DFT results

## SnWO5 (space group Pmc21)
GGA-PBEsol results
cell volume per atom: 16.4 Å3/atom

## MoNbSe4 (space group P-6m2)
PBE+D3(BJ) results
cell volume per atom: 20.4 Å3/atom

## Nb2KNaO6 (space group R3)
GGA-PBEsol results
cell volume per atom: 12.6 Å3/atom

## 1:2 ordered perovskite Nb2MgBa3O9, at a pressure of 10 GPa
GGA-PBEsol results
cell volume per atom: 12.8 Å3/atom
expt.: Nb2MgBa3O9 (P-3m1) at ambient pressure: volume = 13.65 Å³/atom (diffraction)